Simulation summary

At the DD-RSH-CAM level, rutile (TiO<sub>2</sub>) (at the r2SCAN geometry) shows a calculated energy band gap of 4.05 eV. When it is measured, the band gap is 3.0 eV (rutile, bulk).
According to vdW-DF3-opt2, trigonal Cs<sub>3</sub>Bi<sub>2</sub>I<sub>6</sub>Cl<sub>3</sub> (space group No. 164) has an a-axis lattice constant of 8.207 angstrom and a unit cell dimension c of 9.923 angstrom. Measurements on Cs3Bi2I6Cl3 (P-3m1) find a = 8.244, c = 10.034 Å (trigonal layered <111> halide perovskite, 300 K, synchrotron powder XRD refinement).
According to r²SCAN+D3, bixbyite Gd<sub>2</sub>O<sub>3</sub> has an a-axis lattice constant of 10.768 angstrom. Experiment gives Gd2O3 (Ia-3) a = 10.79 Å.
At the r²SCAN+D3 level, trirutile-type MgTa<sub>2</sub>O<sub>6</sub> shows a high-frequency dielectric constant ε<sub>∞</sub> of 4.68.
At the SCAN level, ZnB12O24H10 (space group P2_1/c, No. 14) shows an a-axis lattice constant of 11.457 angstrom, a unit-cell edge length b of 8.549 angstrom, a unit cell dimension c of 8.639 angstrom and a lattice parameter β of 102.31 °.
At the rVV10 level, tetragonal Na<sub>2</sub>Ti<sub>2</sub>As<sub>2</sub>O (space group No. 139) shows a spin magnetic moment of Ti of 0.14 μ_B.
According to RPBE, monoclinic RbBiGeS<sub>4</sub> (space group No. 14) (remark: it relaxed far from the starting structure) has a ΔH<sub>f</sub> of -0.62 eV atom⁻¹.
According to vdW-DF3-opt2, gamma-Ni<sub>31</sub>Si<sub>12</sub> has a spin magnetic moment of Ni of 0.00 μ_B.
According to r²SCAN0, hexagonal La<sub>2</sub>O<sub>2</sub>S (space group No. 164) (at the r2SCAN geometry) has a calculated energy band gap of 5.02 eV.
According to rVV10, hexagonal Sc<sub>5</sub>Ga<sub>3</sub> (space group No. 193) has an a-axis lattice constant of 8.114 angstrom and a unit cell dimension c of 5.931 angstrom. In experiments on Sc5Ga3 (P63/mcm), a = 8.067, c = 6.036 Å (Si3Mn5 type).
At the DFT-r2SCAN level, chalcopyrite AgAlSe2 (space group I-42d) shows a ΔH<sub>f</sub> of -0.74 eV atom⁻¹.
At the B3LYP level, L12 FePd<sub>3</sub> (space group No. 221) shows a net magnetization of 1.14 μB per atom. Experiment gives it a saturation moment per atom of 1.1 μB (magnetic induction).
According to DFT-PBE, cubic Dy<sub>3</sub>Ga<sub>5</sub>O<sub>12</sub> (space group No. 230) (remark: 4f levels left out) has a calculated energy band gap of 3.31 eV.
According to optB86b-vdW, monoclinic TaCl<sub>3</sub> (space group No. 12) has a ΔH<sub>f</sub> of -1.39 eV atom⁻¹. In the lab, TaCl3 (cubic) shows a formation enthalpy of -552.3 kJ/mol, or -1.431 eV/atom (298 K).
At the HSEsol level, inverse spinel CoGa<sub>2</sub>O<sub>4</sub> (space group No. 74) shows a ΔH<sub>f</sub> of -1.91 eV atom⁻¹.
According to vdW-DF3-opt2, tetragonal YNi<sub>2</sub>B<sub>2</sub>C (space group No. 139) has a V/N of 10.7 Å^3/atom.
At the r²SCANh level, tetragonal ScAu<sub>2</sub> (space group No. 139) shows a V/N of 18.2 Å^3/atom.
At the revPBE level, AlV4S8 (space group F-43m) shows a ΔH<sub>f</sub> of -0.93 eV atom⁻¹.
According to r²SCANh, tetragonal BaMn<sub>2</sub>Sb<sub>2</sub> (space group No. 139) has an a-axis lattice constant of 4.452 angstrom and a unit cell dimension c of 14.504 angstrom. Measurements on it find a = 4.397, c = 14.33 Å (tetragonal ThCr2Si2-type, single crystal, 300 K, single-crystal XRD).
According to DFT-PBEsol, pyrochlore Sn<sub>2</sub>Ta<sub>2</sub>O<sub>7</sub> has an a-axis lattice constant of 10.604 angstrom. Measurements on it find a = 10.475 Å (pyrochlore, powder).
At the vdW-DF2 level, spinel MgCr<sub>2</sub>O<sub>4</sub> shows a spin magnetic moment of Cr of 2.39 μ_B. Experiment gives MgCr2O4 (Fd-3m) an ordered moment of 2.2 μB (spinel, for Cr).
According to OFR2, Pb (space group Fm-3m) has a shear modulus of a randomly oriented polycrystal of 11.7 GPa, an aggregate Young's modulus of 32.6 GPa, a Poisson's ratio of a randomly oriented polycrystal of 0.391, an elastic stiffness constant C<sub>11</sub> of 57.5 GPa, an elastic stiffness constant C<sub>12</sub> of 46.1 GPa and an elastic stiffness constant C<sub>13</sub> of 46.1 GPa. Measurements on it find a shear modulus of 5.59 GPa (293 K, typical value), a Young's modulus of 16 GPa (thin rod), a Poisson's ratio of 0.43 (isotropic), a C11 of 48 GPa (single crystal, 298 K) and a C12 of 40.3 GPa (single crystal, 298 K).
At the DFT (LDA) level, YAB (YAl<sub>3</sub>(BO<sub>3</sub>)<sub>4</sub>) shows an elastic stiffness constant C<sub>33</sub> of 273 GPa, an elastic stiffness constant C<sub>44</sub> of 73.5 GPa and an elastic stiffness constant C<sub>66</sub> of 98.3 GPa. In the lab, it shows a C33 of 270.9 GPa (295 K, ultrasonic pulse-echo) and a C44 of 74.9 GPa (295 K, ultrasonic pulse-echo).
According to rVV10, orthorhombic RbCuZrS<sub>3</sub> (space group No. 63) has an a-axis lattice constant of 3.797 angstrom, a unit-cell edge length b of 14.540 angstrom and a unit cell dimension c of 9.893 angstrom. In the lab, it shows a = 3.76 Å (single crystal, 293 K, single-crystal X-ray diffraction, on the paper's own axes).
According to PBE+D3, rhombohedral CrF<sub>3</sub> (space group No. 167) (remark: D3 may have made this false) has a V/N of 11.8 Å^3/atom.
According to DD-r²SCANH with spin-orbit coupling, 2D layered perovskite Cs<sub>3</sub>Sb<sub>2</sub>I<sub>9</sub> (r2SCAN+rVV10 optimized structure) has a calculated minimum vertical gap between the valence and conduction bands of 2.15 eV.
At the optB86b-vdW level, CsCl-type CsBr shows a ΔH<sub>f</sub> of -1.89 eV atom⁻¹. Experimentally, it has a formation enthalpy of -94.3 kcal/mol (CsCl type, 298 K).
According to r²SCANh, brucite Mg(OH)<sub>2</sub> (remark: of the electrons alone, at long wavelengths) has an index of refraction of 1.57 and a refractive index anisotropy (Δn) of 0.00928. In the lab, Mg(OH)2 (P-3m1) shows a refractive index of 1.5617 (brucite, at 589 nm, single value) and a size of the birefringence of 0.021 (brucite, single crystal, at 589 nm, maximum birefringence).
According to DD-r²SCANH with spin-orbit coupling, monoclinic Pb<sub>2</sub>VO<sub>2</sub>(SeO<sub>3</sub>)<sub>2</sub>Cl (space group No. 4) (at the r2SCAN geometry) has a calculated minimum vertical gap between the valence and conduction bands of 3.28 eV.
At the revPBE+D3 level, tetragonal ZrO<sub>2</sub> shows a high-frequency dielectric constant ε<sub>∞</sub> of 5.49. Measurements on ZrO2 (P42/nmc) find an electronic permittivity of 4.9 (tetragonal, orientation average).
According to optB86b-vdW, orthorhombic Ba<sub>2</sub>InSbSe<sub>5</sub> (space group No. 36) has a V/N of 29.9 Å^3/atom. In the lab, it shows a volume of 29.56 Å³/atom (153 K, diffraction).
According to HSEsol, orthorhombic Rb<sub>4</sub>Ge(P<sub>2</sub>Se<sub>6</sub>)<sub>2</sub> (space group No. 29) has a calculated minimum vertical gap between the valence and conduction bands of 2.41 eV.